DFT results

formula & symmetry & case & method & remark & result & experimental value \\
\hline
tetragonal VO & P4/nmm, no. 129 & (001) facet, 17.9 Å thick layer & HSE & doubtful: it includes the strain energy of another functional's geometry & surface energy 0.85 J/m2 & - \\
orthorhombic Y$_{2}$TaNb$_{3}$Ge$_{4}$ & C222, no. 21 & - & SOGGA & doubtful: it includes the strain energy of another functional's geometry & energy of mixing from YTa2Ge2 and YNb2Ge2 in the I4/mmm structure -0.013 meV/atom & - \\
Co4ZnGa3 & R-3m & (11-20) surface, 4.0 Å film & r²SCAN & - & spin polarisation near the Fermi level -29.54 %; largest spin moment on one atom 1.776 μB & - \\
MgIn2Ga2 & P4/mbm & (100) surface, 10.8 Å film & HSE & - & work function 4.16 eV & - \\
chalcopyrite AgGaSe$_{2}$ & - & Ti dopant on a Ga site (Ti$_{\mathrm{Ga}}$), 1 in every 8 substituted & r²SCAN & - & net spin moment of the cell 1 μB; largest spin moment on one atom 0.841 μB & - \\
cubic TaNbMoRh & F$\bar{4}$3m, no. 216 & - & LDA & - & density of states within about 0.4 eV of the Fermi level 0.922 states/eV per atom & - \\
HfZr3VN5 & I4mm & (110) surface, 9.0 Å film & HSE & not the ground state; doubtful & work function 1.88 eV & - \\
tetragonal Co$_{2}$NiAl$_{5}$ & I4mm, no. 107 & (100) facet, 4.0 Å thick layer & GGA-PBEsol & - & work function 4.50 eV & - \\
SrCaY4S8 & R3m & neutral S vacancy (next to 1 Ca, 1 Sr and 2 Y), 28-atom cell, from the pure elements & HSE & doubtful: it includes the strain energy of another functional's geometry & formation energy 4.73 eV & - \\
MnAsSe & - & thin (001)-oriented layer, around 8 Å in thickness, indices relative to the ordered structure's axes & v2-sregTM & doubtful & net magnetic moment 0.42 μB/atom & - \\
rhombohedral NiAgCu$_{5}$ & R3m, no. 160 & - & EAM (force field) & - & bulk modulus 121 GPa & - \\
tetragonal Ta$_{2}$NbAl$_{2}$ & P4/mbm, no. 127 & (101) facet, 12.4 Å thick layer & HSE & - & computed band gap 0.00 eV & - \\
NiAs-type AlAs & - & Sn dopant on an Al site (Sn$_{\mathrm{Al}}$), 1 in every 18 substituted & r²SCAN & - & density of states within about 0.4 eV of the Fermi level 0.150 states/eV per atom & - \\
monoclinic Rb$_{2}$AsSnH & P2$_{1}$/m, no. 11 & - & PET-OMat-S (machine-learned potential) & - & bulk modulus 16 GPa & - \\
tetragonal Y$_{5}$Ir$_{4}$Ni & P4/mmm, no. 123 & (110) facet, 4.7 Å thick layer & HISS & doubtful & density of states within about 0.2 eV of the Fermi level 0.382 states/eV per atom & - \\
monoclinic SrPbCu$_{4}$O$_{6}$ & C2/m, no. 12 & - & MACE-MPA-0 (machine-learned potential) & - & elastic Debye temperature 315.3 K & - \\
Pb7S3Se3Te & Cm & Sn substituting for Pb (site 2 of 7), 1 in 21 & r²SCAN+rVV10 & - & computed widest gap near the Fermi level 0.511 eV; computed gap between filled and empty levels 0.511 eV & - \\
rhombohedral Ir & R$\bar{3}$m, no. 166 & (11$\bar{2}$0) facet, 10.8 Å thick layer & vdW-DF-C09 & - & work function 4.88 eV & Ir (phase not stated): work function 5.4 eV (Richardson work function, thermionic emission) \\
Co2FeSi & Fm-3m & In substituting for Fe, 1 in 8 & BEEF-vdW & doubtful: it includes the strain energy of another functional's geometry & substitution energy 1.86 eV & - \\
orthorhombic AgMnTiS$_{4}$ & Imma, no. 74 & neutral Ti on the Mn site (Ti$_{\mathrm{Mn}}$), supercell size: 28 atoms & HSEsol & - & net spin moment of the cell 4.674 μB; largest spin moment on one atom 4.099 μB & - \\
trigonal Pd$_{2}$Cu$_{7}$ & P$\bar{3}$1m, no. 162 & - & GGA-PBEsol & - & formation energy -0.04 eV/atom & - \\
Mn2Fe2Co & R-3m & (0001) surface, 9.9 Å film & GGA-PBEsol & - & mean distance to the nearest neighbour 2.344 Å; distance between the film's outermost nuclei 7.746 Å; shortest distance between two atoms 2.325 Å & - \\
orthorhombic WAlO$_{4}$ & Cmmm, no. 65 & - & AM05 & doubtful: the cell's symmetry or starting geometry may have kept it from a lower structure & density of states within about 0.4 eV of the Fermi level 0.205 states/eV per atom & - \\
rhombohedral CoPt$_{3}$ & R$\bar{3}$m, no. 166 & - & r²SCAN & - & volume 14.4 Å³/atom & CoPt3 (Pm-3m): volume 14.06 Å³/atom (diffraction) \\
BaSb2P & C2/m & - & HSE & - & computed widest gap near the Fermi level 0.327 eV; computed gap between filled and empty levels 0.327 eV & - \\
TiAl3-type Pd$_{3}$In & I4/mmm, no. 139 & - & WC & doubtful: the average over energy may be far from the value at the Fermi level itself, and can even change the other way & density of states within about 0.4 eV of the Fermi level 0.602 states/eV per atom & - \\
Cu3PS2Se2 & Pmn21 & I substituting for Se (site 1 of 2), 1 in 8 & PBEsol+D3(BJ) & doubtful & computed widest gap near the Fermi level 0.249 eV & - \\
tetragonal Ni$_{2}$AgAl$_{3}$ & P4/mmm, no. 123 & (110) facet, 6.1 Å thick layer & LDA & - & density of states within about 0.2 eV of the Fermi level 0.368 states/eV per atom & - \\
monoclinic Nb$_{2}$WSe$_{6}$ & C2/m, no. 12 & - & r²SCAN+D3(BJ) & - & volume 21.8 Å³/atom & - \\
tetragonal Lu$_{2}$Au$_{2}$Sn & P4$_{2}$/mnm, no. 136 & (100) facet, 11.6 Å thick layer & r²SCAN & - & mean distance to the nearest neighbour 2.898 Å; distance between the film's outermost nuclei 10.09 Å; shortest distance between two atoms 2.805 Å & - \\
In2SSe2 & C2/m & sheet, 1 layer & r²SCAN+D3(BJ) & - & mean electron effective mass 0.48 m_e & - \\
orthorhombic Ba$_{5}$SrTi$_{4}$O$_{14}$ & Amm2, no. 38 & - & rigid-ion Morse (force field) & - & shear modulus (Hill average) 55.07 GPa; Young's modulus (Hill average) 143.6 GPa; highest zone-centre vibration of the computed cell 770.8 cm⁻¹; energy of mixing from Sr3Ti2O7 and Ba3Ti2O7 in the I4/mmm structure 3.567 meV/atom; Poisson's ratio (Hill average) 0.304; longitudinal speed of sound in a polycrystal 5.789 km/s & - \\